First-principles data

r2SCAN gives NaSn3Se6 (P21/m) a bulk modulus of 19 GPa.
r2SCAN predicts that stannite Cu2CdSnS4 (I-42m) has a formation energy E_f of the most favorable swap defect between two different elements of 0.26 eV.
r2SCAN+rVV10 gives the (001) face of Ag2BeSnS4 (I-42m) a surface energy σ of 0.7 J m-2.
r2SCAN gives EuMg2As2 (P-3m1) (remark: the magnetic order is undecided) a net magnetization of 1.4 Bohr magnetons per atom.
the study of doping limits (r2SCAN+rVV10, against HSE06's band edges) gives spinel Lu2MgSe4 an n-type doping limit below the CBM of -0.56 eV and an EF − EV at the p-type doping limit of 0.06 eV.
HSE06 predicts that wurtz-stannite Li2CdGeO4 has a calculated bandgap of 4.2 eV.
HSE06 with spin-orbit coupling where it matters, averaged at 300 K, over all directions predicts that monoclinic ZnP2 has an average hole effective mass (HSE06) of 0.45 mₑ. In the lab, it shows a hole mass of 4.27 m_e (along a, exciton reflectivity and transmission spectra).
HSE06 predicts that ordered Ba0.75Sr0.25TiO3 (I4mm) (carriers: electrons) has a smallest HSE06 direct gap between the first and second conduction bands near the band edge (up to 5 eV) of 0.35 eV.
r2SCAN+rVV10 gives the (001) face of Ni2Te4I (C2/m) a work function φ of 4.9 eV.
r2SCAN predicts that Sr3CuGa2 (C2/c) has a net magnetization of 0.0 Bohr magnetons per atom.
HSE06 gives double perovskite Ca3WO6 a calculated direct band gap of 4.98 eV, a calculated Eg (with SOC) of 4.70 eV, a crystal density of 5.17 g/cc and a formation energy with respect to competing phases of 21 meV/atom. As measured, it has a band gap of 3.6 eV (powder, diffuse reflectance).
HSE06 gives Rb2CdGeSe4 (I-42m) a calculated bandgap of 2.8 eV.
r2SCANh predicts that Y6Bi17CrO36 (P1) (remark: the magnetic order is undecided) has a largest atomic magnetic moment of 2.41 μB and a net magnetization of 0.03 T.
r2SCAN predicts that the neutral point defect v_O in TiO2-II has a net moment change per monovacancy (ΔM_vac) of 1.94 μB.
r2SCAN+rVV10 predicts that AgInSiSe4 (I-4) has a crystal density of 5.01 g/cc, a formation energy with respect to competing phases of 15 meV/atom and a cohesive energy of 3.57 eV/atom.
r2SCAN+U+rVV10 gives the (011) face of Co2P2O7 (P21/c) (remark: perhaps lowered by a distortion) a surface energy σ of 0.9 J m-2.
r2SCAN+rVV10 predicts that YInO3 (P63cm) has a crystal density of 6.01 g/cc, a formation energy with respect to competing phases of 4 meV/atom and a cohesive energy of 6.00 eV/atom.
r2SCAN, against HSE06's band edges gives the point defect Mn_B in BN (F-43m) a defect donor level below the conduction band edge of 3.46 eV, an acceptor transition level relative to the valence band maximum of 3.47 eV and an ionization energy of the deepest defect level, measured from the nearer band edge of 2.34 eV.
r2SCAN gives Ti2VPd (Fm-3m) a volume of 15 Å3/atom.
HSE06 predicts that MgGa2GeN4 (Pmn21) has a smallest HSE06 direct gap between the first and second conduction bands near the band edge (up to 5 eV) of 2.31 eV.
r2SCAN+U+rVV10 predicts that CuCdVO4 (Cmcm) has a crystal density of 5.57 g/cc and a formation energy with respect to competing phases of 9 meV/atom.
r2SCAN gives Co2Ge3 (C2/c) a crystal density of 7.61 g/cc, a formation energy with respect to competing phases of 101 meV/atom, a cohesive energy of 4.19 eV/atom and a N(EF) of 0.34 per eV per atom.
band alignment in G0W0 (on r2SCAN's bands) gives the (210) face of cubic HfW2O8 (remark: a learned potential puts a cut that couldn't be used 0.23 J/m² lower) a G0W0 ionization potential of 10.00 eV and an E_vac − E_CBM (G0W0, most stable face) of 3.67 eV.
r2SCAN+rVV10 predicts that MgCd8Zn23Te32 (P-42m) has a bulk modulus of 49 GPa.
r2SCAN gives ordered In0.25Al0.75As (P-43m) a calculated direct band gap of 1.86 eV.
r2SCAN predicts that La2Rh2Au (P4/mbm) has a volume of 22 Å3/atom.
the study of a molecule's splitting in DFT (r2SCAN, on a path from the gas that only a learned potential relaxed) gives the (111) face of LaYMg4 (F-43m) (remark: on the La side of (111)) an Ea(H2(g) dissociative adsorption, r2SCAN) of 0 eV.
a search for surface states (r2SCAN) predicts that Y2Te5O13 (P-1) has a calculated in-gap extent of unoccupied surface states below the bulk CBM of 0.08 eV, a calculated band gap narrowing due to occupied surface states of 0.00 eV and a calculated part of the energy gap Eg taken up by surface states of 0.08 eV.
r2SCAN predicts that GdPd5 (Cmmm) (remark: the magnetic order is undecided) has a net magnetization of 1.2 Bohr magnetons per atom.
r2SCAN gives the (123) face of Co5Ga6 (Immm) a surface energy σ of 1.5 J m-2.
r2SCAN+rVV10 gives Al2GeTe (Pmc21) an area-weighted mean surface energy from the Wulff construction of 0.627 J m-2, a surface area fraction of the dominant form on the equilibrium crystal shape of 40 %, an equilibrium crystal shape (ECS) flatness of 1.77 and a nanoparticle formation energy (size 5 nm) of -0.092 eV/atom.
HSE06 gives zircon LuVO4 an electron complexity factor (HSE06) of 1, an effective mass m* of electrons along the axis of smallest mass from the HSE06 hybrid functional of 0.94 mₑ, a HSE06 electron effective mass along the heaviest direction of 1.32 mₑ, a smallest HSE06 direct gap between the first and second conduction bands near the band edge of 0.60 eV, an assured HSE06 conduction-band complexity factor of 1 and an assured electron DOS mass mde calculated with the HSE06 hybrid functional of 1.15 mₑ.